First-principles data

According to PBE+D3(BJ), ordered GaTe₀.₅Se₀.₂₅S₀.₂₅ (P3m1, #156) ([11-20] axis strained uniaxially by -1.6%) has a V/N of 26.3 A^3/atom.
In the lab, unstrained ScAlO3 (Pnma) shows a volume of 9.30 Å³/atom (293 K, diffraction). According to DFT (PBEsol), ScAlO3 (Cm) (+1.5% biaxial strain in the (100) plane) has a V/N of 11.2 A^3/atom.
At the DFT (PBE) level, CuAgF₂ (P4/mmm, #123) shows a V/N of 14.1 A^3/atom.
According to rev-vdW-DF2, SnTiS₂Se₂ (P3m1, #156) has a V/N of 22.7 A^3/atom.
At the rVV10 level, Bi₂Ca₂Te₅ (P-3m1, #164) shows a V/N of 36.3 A^3/atom.
At the DFT (PBE) level, Sn₂Au₃Co₃ (R-3m, #166) (remark: doubtful: it relaxed to a cell whose proportions differ from the given one's by over 8%) shows a V/N of 17.6 A^3/atom.
According to DFT (r2SCAN), ordered PbGe₂.₅Si₂.₅ (P3m1, #156) (biaxially strained by -1.6% in the (0001) plane) has a V/N of 23.7 A^3/atom.
At the DFT (PBE) level, Zr4Co4BiSb3 (P-43m) shows a V/N of 19.2 A^3/atom.
According to DFT (PBE), ZnCd₂SeTe₂ (Imm2, #44) (biaxially strained by +3% in the (100) plane) has a V/N of 33.0 A^3/atom.
According to DFT (PBE), ordered Mg₀.₅Zn₀.₅O (R3m, #160) (P = 8 GPa) has a V/N of 11.8 A^3/atom.
At the PET-OMAD-S (machine-learned potential) level, AlGa₂As₃ (I-4m2, #119) shows a V/N of 22.8 A^3/atom.
Experimentally, unstrained Li7Sn2 (Cmmm) has a volume of 17.84 Å³/atom (diffraction). At the rev-vdW-DF2 level, Li7Sn2 (Cmmm) (+1.5% uniaxial strain along [010]) shows a V/N of 18.1 A^3/atom.
According to DFT (PBE), Ga₃SbAs₂ (I-4m2, #119) has a V/N of 25.8 A^3/atom.
According to DFT (PBEsol), Sn₄Ni₃Au (C2/m, #12) has a V/N of 18.2 A^3/atom.
According to DFT (PBEsol), LiHgAs3O6 (R3) has a V/N of 18.9 A^3/atom.
According to PET-MAD-S 1.6+D3(BJ) (machine-learned potential), ordered InSe₀.₇₅S₀.₂₅ (Cm, #8) (biaxially strained by -1.5% in the (100) plane) has a V/N of 28.0 A^3/atom.
At the PET-OMat-S (machine-learned potential) level, Ge3Si5 (Pm) shows a V/N of 21.6 A^3/atom.
Experimentally, unstrained TiNiSi (Pnma) has a volume of 13.19 Å³/atom (diffraction). According to DFT (PBE), orthorhombic TiNiSi (Pnma) (-1.5% biaxial strain in the (100) plane) has a V/N of 13.0 A^3/atom.
At the SevenNet-l3i5 (machine-learned potential) level, ZnMgSiO₄ (I2₁2₁2₁, #24) shows a V/N of 11.7 A^3/atom.
Experimentally, Ga2Au (Fm-3m) has a volume of 18.57 Å³/atom (diffraction). At the DFT (LDA) level, fluorite-type Ga₂Au shows a V/N of 18.4 A^3/atom.
According to MEAM (force field), Cu₅Ni (P4/mmm, #123) ([100] axis strained uniaxially by +0.5%) has a V/N of 11.7 A^3/atom.
At the BLYP level, ordered Mg₀.₂₅Hg₀.₅Zn₀.₂₅O (Pmmm, #47) (P = 4 GPa) shows a V/N of 13.0 A^3/atom.
According to DFT (PBEsol), Ni₂CoFe (R3m, #160) has a V/N of 10.8 A^3/atom.
According to DFT (PBE), Sn3Ge5C2 (Imm2) (-1.5% biaxial strain in the (001) plane) has a V/N of 21.5 A^3/atom.